First-principles data

[HSE12s] BaPdCl4 (Pbcn, no. 60), Cu_Pd, 1 in 4: calculated widest gap in the density of states around E_F = 3.495 eV, calculated electronic gap between occupied and empty levels = 3.495 eV, total spin moment m_s of the cell = 1 μB, maximum site-projected spin moment = 0.720 μB
[DD-PBE0] WMo3SSe7 (Pm, no. 6), Fe_Mo (site 1 of 3), 1 in 12: calculated widest gap in the density of states around E_F = 0.537 eV, calculated electronic gap between occupied and empty levels = 0.537 eV, total spin moment m_s of the cell = 2 μB, maximum site-projected spin moment = 1.730 μB
[r2SCANh] chalcopyrite CuInS2 (I-42d), Tl substituting for In, 1 in 8: calculated widest gap in the density of states around E_F = 0.775 eV, calculated electronic gap between occupied and empty levels = 0.775 eV [lab value: undoped CuInS2 (I-42d): band gap 1.5 eV (optical absorption and thermoreflectance)]
[DD-r2SCANH] RbK2Cu3As2 (R-3m, no. 166): calculated widest gap in the density of states around E_F = 2.170 eV, calculated electronic gap between occupied and empty levels = 2.170 eV
[HSE06 hybrid DFT] beta-HgS, P_S, 1 in 16: calculated widest gap in the density of states around E_F = 0.311 eV, calculated electronic gap between occupied and empty levels = 0.000 eV [lab value: HgS (F-43m): optical gap 0.54 eV (film, absorption edge from transmission and reflection)]
[DFT-LDA] KNbO3 (Pm, no. 6), As_Nb, 1 in 6: calculated widest gap in the density of states around E_F = 1.876 eV, calculated electronic gap between occupied and empty levels = 1.876 eV
[HSE06 hybrid DFT] BaSi4O9 (P-6c2), Be substituting for Si (4-fold site), 1 in 8: calculated widest gap in the density of states around E_F = 3.553 eV, calculated electronic gap between occupied and empty levels = 1.732 eV, total spin moment m_s of the cell = 2 μB, maximum site-projected spin moment = 0.720 μB
[HSE06 hybrid DFT] Ga4Al3P3Sb4 (Cm, no. 8): calculated widest gap in the density of states around E_F = 0.209 eV, calculated electronic gap between occupied and empty levels = 0.209 eV
[rVV10] TaCl3Br (Immm, no. 71), S_Br, 1 in 8 (remark: doubtful): calculated widest gap in the density of states around E_F = 0.776 eV
[HSE06 hybrid DFT] Pb3Zr2TiO9 (P3m1, no. 156), neutral V_O (next to 1 Ti and 1 Zr), 30-atom cell: calculated widest gap in the density of states around E_F = 1.878 eV, calculated electronic gap between occupied and empty levels = 1.183 eV
[DFT (PBEsol)] Sn3Br2I4 (P-3m1, no. 164): calculated widest gap in the density of states around E_F = 1.163 eV, calculated electronic gap between occupied and empty levels = 1.163 eV
[DSH] CsCdN3O6 (R3, no. 146): calculated widest gap in the density of states around E_F = 6.973 eV, calculated electronic gap between occupied and empty levels = 6.973 eV
[vdW-DF2] 6H-Ba4Ta2O9 (P63/m, no. 176): calculated widest gap in the density of states around E_F = 3.922 eV, calculated electronic gap between occupied and empty levels = 3.922 eV
[HSE06 hybrid DFT] gamma-GaSe (R3m), Re substituting for Se (site 2 of 2), 1 in 14: calculated widest gap in the density of states around E_F = 1.171 eV, calculated electronic gap between occupied and empty levels = 1.171 eV, total spin moment m_s of the cell = 3 μB [lab value: undoped GaSe (R3m): band gap 2.0 eV]
[HSE06 hybrid DFT] NaTlO2 (I41/amd): calculated widest gap in the density of states around E_F = 1.744 eV, calculated electronic gap between occupied and empty levels = 1.744 eV
[r2SCAN+rVV10] LaPO4 (P21/c, no. 14), neutral H_i, 24-atom cell: calculated widest gap in the density of states around E_F = 3.954 eV, calculated electronic gap between occupied and empty levels = 1.328 eV [lab value: undoped LaPO4 (P21/c): optical gap 8.0 eV (host exciton creation energy near 10 K)]
[HSE06 hybrid DFT] In4GaAl3P8 (Pm), neutral In vacancy (site 4 of 4), 32-atom cell: calculated widest gap in the density of states around E_F = 1.591 eV, calculated electronic gap between occupied and empty levels = 0.000 eV
[AM05] stannite Cu2ZnSnS4 (remark: doubtful): calculated widest gap in the density of states around E_F = 0.254 eV
[DFT-LDA] Ca2AsI (R-3m, no. 166), neutral V_Ca, 28-atom cell: calculated widest gap in the density of states around E_F = 1.327 eV, calculated electronic gap between occupied and empty levels = 0.070 eV
[HSE06 hybrid DFT] WO3 (P4/nmm, no. 129): calculated widest gap in the density of states around E_F = 1.759 eV, calculated electronic gap between occupied and empty levels = 1.759 eV [lab value: WO3 (phase not stated): band gap 2.8 eV (indirect, approximate)]
[HSE06 hybrid DFT] Ba2ZnSi2SO6 (P1, no. 1), close pair: calculated widest gap in the density of states around E_F = 4.822 eV, calculated electronic gap between occupied and empty levels = 4.822 eV, pair interaction energy (negative = attractive) = 0.843 eV
[r2SCANh] Ba2ScRuO6 (Fm-3m), neutral O vacancy, 30-atom cell (remark: not the ground state): calculated widest gap in the density of states around E_F = 0.747 eV, calculated electronic gap between occupied and empty levels = 0.000 eV, total spin moment m_s of the cell = 9 μB, maximum site-projected spin moment = 2.041 μB
[mTASK] RbAuC2 (P4/mmm, no. 123): calculated widest gap in the density of states around E_F = 3.186 eV, calculated electronic gap between occupied and empty levels = 3.186 eV
[r2SCAN meta-GGA] MgCd2ZnO4 (P2/m), neutral Cd-on-Mg antisite, 32-atom cell: calculated widest gap in the density of states around E_F = 0.902 eV, calculated electronic gap between occupied and empty levels = 0.902 eV